Q: What does PET-OMat-S (machine-learned potential) give for La2MnSnO6 in Fm-3m, #225 (P = 10 GPa)?
A: The volume is 12.8 Å³/atom.

Task: estimate the PET-OMAD-S (machine-learned potential) result for Ti3Co3Ge2Si in P-6, #174.
Answer: volume 13.0 Å³/atom

Task: estimate the GGA-PBEsol result for LaPIn2O6 in P-3m1, #164.
Answer: formation energy -1.71 eV/atom

Task: estimate the CHGNet 0.3.0 (machine-learned potential) result for RuW7 in Im-3m (-0.8% uniaxial strain along [111]).
Answer: volume 16.0 Å³/atom

Q: What does GW (G₀W₀@LDA) give for ordered Hf0.5Zr0.5O2 in P-4m2, #115?
A: The calculated band gap is 6.09 eV.

Task: estimate the AM05 result for SrBaTi2O6 in P4/mmm.
Answer: volume 12.2 Å³/atom

Q: What does r²SCAN give for CrS2 in Pa-3, #205?
A: The density of states within about 0.4 eV of the Fermi level is 0.141 states/eV per atom, the spin polarisation near the Fermi level is -27.99 % and the largest spin moment on one atom is 2.674 μB.

Task: estimate the GGA-PBEsol result for a freestanding sheet of Ge2SbScSe5 (in-plane strain: -2%, biaxial) (remark: doubtful).
Answer: mean electron effective mass 0.74 m_e

Q: What does PET-OMat-S (machine-learned potential) give for HfV3Si3Ge in Pm?
A: The bulk modulus is 157 GPa.

Q: What does GGA-PBE give for CuGaAl in Fmmm, #69 (+3% biaxial (001) strain at constant perpendicular cell length)?
A: The calculated band gap is 0.00 eV.

Task: estimate the SevenNet-l3i5 (machine-learned potential) result for LiHF2 in R-3m.
Answer: volume 8.9 Å³/atom

Q: What does r²SCAN give for ordered WSe0.5Te1.5 in P21/m, #11?
A: The calculated band gap is 0.00 eV.

Task: estimate the GFN1-xTB (tight binding) result for WMoS2Se2 in P-6m2, #187 (+1.5% strain applied along the [1-100] axis).
Answer: volume 18.4 Å³/atom

Q: What does GW (G₀W₀@PBE) give for K2As2SnS6 in P-3?
A: The calculated band gap is 2.18 eV.
In experiments on K2As2SnS6 (P-3), the band gap is 1.89 eV (powder, diffuse reflectance).

Task: estimate the LAK result for Li4ZrTiSi2O10 in P4mm, #99 (+2.4% biaxial (001) strain at constant perpendicular cell length).
Answer: mean electron effective mass 2.82 m_e

Task: estimate the DFT-LDA result for NaCl-type NaH ((001)-plane biaxial strain: -1%).
Answer: energy relative to the unstrained cell 0.623 meV/atom and mean in-plane stress, positive in tension -0.802 GPa